crystal, symmetry, system, theory, remark, result, lab value
MnFeSe2, P-3m1, -0.8% uniaxial strain along [0001], GGA-PBE, -, average v_F 2.915 10⁵ m/s; largest local spin magnetic moment μ_spin 3.700 μ_B; energy relative to the unstrained structure 0.390 meV/atom; σ_uniaxial (tensile > 0) -0.853 GPa, -
Ti2PtAg, P4/mmm, -, GGA-PBEsol, doubtful, average v_F 3.031 10⁵ m/s, -
LaIn3, Pm-3m, -, LDA+SOC, doubtful, average v_F 5.757 10⁵ m/s, -
HfN, P63/mmc, -, SCAN, doubtful, average v_F 5.191 10⁵ m/s, -
Heusler MnFe2Al, -, -, r²SCAN, not the ground state, average v_F 1.884 10⁵ m/s; largest local spin magnetic moment μ_spin 2.292 μ_B, -
Zr2CN, P4/mmm, on the lattice of Nb2CN, revPBE, doubtful, average v_F 8.447 10⁵ m/s, -
AgAl, P-3m1, -, r2SCAN+rVV10, doubtful, average v_F 7.411 10⁵ m/s, -
LaSi2, P6/mmm, -, r²SCAN, doubtful, average v_F 5.584 10⁵ m/s, -
AgIn, P3m1, +0.8% uniaxial strain along [0001], r²SCAN, -, average v_F 9.910 10⁵ m/s; energy relative to the unstrained structure 0.371 meV/atom; σ_uniaxial (tensile > 0) 0.582 GPa, -
Li2InSb, P4/mmm, +2.4% biaxial strain in the (001) plane, PBE+D3(BJ), doubtful, average v_F 9.045 10⁵ m/s, -
AlAgCu2, P-3m1, -, LDA, -, average v_F 8.297 10⁵ m/s, -
InAlNSb, R3m, -, LDA, doubtful, average v_F 3.998 10⁵ m/s, -
α-MnTe, -, -3% uniaxial strain along [0001], LDA, -, average v_F 2.948 10⁵ m/s; largest local spin magnetic moment μ_spin 3.712 μ_B, "unstrained MnTe (P63/mmc): ordered moment = 4.62 μB (single crystal, for Mn, 2 K, single-crystal neutron diffraction)"
Se, Pm-3m, +2.4% biaxial strain in the (001) plane, GGA-PBEsol, doubtful, average v_F 15.31 10⁵ m/s; energy relative to the unstrained structure 13.49 meV/atom, -
AuSiAs, F-43m, -, r²SCAN, doubtful, average v_F 5.567 10⁵ m/s, -
Au2PdSn, P-6m2, -, GGA-PBEsol, doubtful, average v_F 6.878 10⁵ m/s, -